Simulation summary

ordered Sc₀.₇₅In₀.₂₅N (C2/m) (-1.5% biaxial strain parallel to (001)) was studied in SevenNet-0 (machine-learned potential), where its strain-induced change in total energy equals 6.048 meV atom⁻¹ and its ⟨σ∥⟩ (tension positive) equals -5.574 GPa.
In3GaP4 (R3m) (+3% uniaxial strain along [0001], other dimensions held) was studied in DFT (PBEsol), where its mean NN distance equals 2.495 Å, its shortest center-to-vertex distance in the P coordination polyhedron equals 2.394 Å and its distance from phosphorus to the furthest atom in its first coordination sphere equals 2.599 Å.
LiSrNb₂O₆ (Cmmm) was studied in DFT (r2SCAN), where its ΔEf equals -2.95 eV atom⁻¹.
Within PBE+D3(BJ), TaW₃S₄Se₄ (P3m1) (applied [11̄00]–[112̄0] shear of +2.4%) is found to have a mean NN distance of 2.467 Å, a shortest center-to-vertex distance in the Ta coordination polyhedron of 2.446 Å and a distance from tantalum to the furthest atom in its first coordination sphere of 2.466 Å.
Within SevenNet-l3i5 (machine-learned potential), BiGaO₂Te (I4mm) is found to have a volume of 18.0 Å³ per atom.
Fe₂PtPd (P4/mmm) (AFM, alternating (110) planes) was studied in DFT (PBEsol), where its volume equals 13.2 Å³ per atom.
Within PET-MAD-S 1.6 (machine-learned potential), diamond-cubic Ge is found to have a volume of 23.0 Å³ per atom. Measurements on Ge (Fd-3m) find a volume of 22.64 Å³/atom (298 K, diffraction).
Within DFT (LDA), Mo₃SnS₈ (P6̄m2) is found to have an electronic DOS in a window of about ±0.4 eV centered on the Fermi energy of 0.087 states/eV per atom.
ordered Sc₀.₅In₀.₅N (P6̄m2) (+2.4% [0001] uniaxial strain) was studied in DFT (PBEsol), where its computed band gap equals 0.38 eV.
Within DFT (PBEsol), PX-phase PbTiO₃ is found to have a volume of 14.5 Å³ per atom. Experimentally, it has a volume of 14.65 Å³/atom (293 K, diffraction).
Within DFT (PBEsol), Cs2PtC2 (P-3m1) (remark: without LO-TO splitting) is found to have a top zone-centre optical mode of 1797 cm-1. In experiments on Cs2PtC2 (P-3m1), the highest zone-centre phonon is 1835 cm⁻¹ (powder, Raman).
LaAl₃O₆ (R3) was studied in MACE-MPA-0 (machine-learned potential), where its bulk elastic modulus equals 188 GPa.
ordered In₀.₅Ga₀.₅As (P3m1) (+0.8% biaxial strain parallel to (0001)) was studied in GFN1-xTB (tight binding), where its volume equals 25.5 Å³ per atom.
SiC (P6̄m2) (+3.6% biaxial strain parallel to (0001)) was studied in r2SCAN+rVV10, where its strain-induced change in total energy equals 73.58 meV atom⁻¹ and its ⟨σ∥⟩ (tension positive) equals 21.62 GPa.
YNi₂B₂Si (I4/mmm) was studied in DFT (PBEsol), where its volume equals 12.6 Å³ per atom.
Within DFT (PBE), LiPSe2 (Cc) is found to have a bulk elastic modulus of 19 GPa.
Within DFT (PBEsol), alpha′-FeCo is found to have a net magnetization of 2.27 μB per atom. Experiment gives it a saturation moment per atom of 2.5 μB (0 K).
Within SevenNet-l3i5 (machine-learned potential), LaAlY₂O₆ (P3m1) is found to have a ΔEf of -3.08 eV atom⁻¹.
ordered In₀.₄Ga₀.₆Sb (R3m) was studied in PET-OMat-S (machine-learned potential), where its elastic tensor component C44 equals 19.56 GPa.
Within rigid-ion Morse (force field), CrFeO₃ (R32) (+1.5% biaxial strain parallel to (112̄0)) is found to have a volume of 9.8 Å³ per atom.
Sr₃EuSi₈ (R32) was studied in DFT (r2SCAN), where its maximum site-projected spin moment equals 6.853 Bohr magnetons.
Within DFT (PBE), NaNbO₃ (R3c) (+0.75% [0001] uniaxial strain) is found to have an electron band mass of 1.09 m0.
ZrPd3Si3Ge (Pm) was studied in PET-MAD-S 1.6 (machine-learned potential), where its GH equals 39.05 GPa, its Hill Young's modulus EH equals 106.1 GPa, its Poisson's ratio (Voigt–Reuss–Hill average) equals 0.359, its longitudinal wave velocity of the polycrystalline aggregate equals 4.880 km s⁻¹, its S-wave velocity of the polycrystalline material equals 2.290 km s⁻¹ and its elastic Debye temperature θD equals 305.7 K.
PbSn5C6 (P3m1) was studied in r2SCAN+D3(BJ), where its computed minimum direct band gap equals 0.571 eV.